Calculated properties

At the PBE level, KLaTi2O6 [Fm-3m] shows a G_VRH of 104.4 GPa, a Young's modulus E in the Hill approximation of 261.5 GPa, a c11 of 319.4 GPa, a c12 of 104.8 GPa, a c44 of 102.5 GPa and a ν (Hill average) of 0.253.
At the PBEsol level, a neutral Sb vacancy (site 1 of 3) in In3GaPSb3 [#25] (32-atom cell) (remark: doubtful: the moment doesn't fit the electron count, so bands are partly filled on this k-mesh) shows a total magnetic moment per cell of 0.549 μB and a largest single-site spin moment (m_max) of 0.048 μB.
At the AM05 level, CuSn4(110) surface [#68] (11.4 Å film) shows a work function φ of 4.01 eV.
At the PBE level, a neutral Se vacancy (site 2 of 3) in W4S5Se3 [P3m1] (36-atom cell, from the pure elements) (remark: doubtful: it includes the strain energy of another functional's geometry) shows an E_form of 2.25 eV.
At the PBE level, In2Ag5AuO4 [#6] shows a formation enthalpy of -0.18 eV per atom.
Experiment gives ScF3 (Pm-3m) a volume of 16.15 Å³/atom (300 K, diffraction). At the PET-MAD-S 1.6 (machine-learned potential) level, ReO3-type scandium fluoride shows a volume of 16.4 Å3/atom.
According to r²SCAN, Ti2ZnSn [#47] has a near-Fermi-level density of states (DOS, window half-width ≈ 0.2 eV) of 0.676 states/eV per atom.
Experimentally, GeO2 (α, tetragonal, P42/mnm) has a density of 6.239 g/cm³ (293 K). According to PBE, ideal β-cristobalite GeO2 [Fd-3m] has an a of 7.996 Å, a density of 2.719 g/cm^3, a mean nearest-neighbour distance of 1.731 Å and an average nearest-neighbor distance around Ge (CN = 4) of 1.731 Å.
At the LDA level, Cd2Al4Se3S5 [#8] shows a volume of 20.0 Å3/atom.
At the PBE+D3(BJ) level, LaSO(110) surface [#64] (5.4 Å film) (remark: doubtful: it includes the strain energy of another functional's geometry) shows a surface formation energy of 1.08 J m⁻².
According to LDA, NbMo(010) surface [#65] (13.6 Å film) has a work function φ of 4.77 eV.
When Ti (P63/mmc) is measured, the vacancy formation energy is 1.27 eV. According to PET-OMat-S (machine-learned potential), a neutral Ti vacancy in alpha-Ti [P63/mmc] (36-atom cell, from the pure elements) has an E_form of 2.08 eV.
At the PBEsol level, Mo4S5Te2Se [Pm] (remark: doubtful: it includes the strain energy of another functional's geometry) shows an excess enthalpy over a mechanical mixture of Pm Mo4S5Se3 and Pm Mo4S5Te3 of -8.064 meV per atom.
At the SCAN level, BeZnO2(110) surface [#122] (9.0 Å film) shows a CBM depth below vacuum of 3.39 eV.
At the PBE level, TiNbC2(10-10) surface [#166] (5.4 Å film) shows a near-Fermi-level density of states (DOS, window half-width ≈ 0.2 eV) of 0.624 states/eV per atom.
According to PBE+D3(BJ), GaAlO3(10-11) surface [#148] (8.1 Å film) has a CBM depth below vacuum of 4.61 eV.